formula  symmetry  lab value  theory  theoretical smallest direct gap [eV]
Sn2Ag2Ca2Te5  P-3m1, no. 164  -  HSE06  1.07
AgSbS2  Fd-3m, no. 227  AgSbS2 (miargyrite, monoclinic, Cc): band gap 1.72 eV (powder, diffuse reflectance spectroscopy)  HSE06  1.76
ThC2N4  I4/mmm, no. 139  -  HSE06  3.74
ZnRb2O2  I4/mmm, no. 139  -  HSE06  3.45
HgSrO2  R-3m, no. 166  -  HSE06  4.20
K2CoIO6  I4/mmm  -  HSE06  1.87
CsGeF3  R3m, no. 160  -  HSE06  4.90
Zn4InGaO7  P63/mmc  -  HSE06  2.82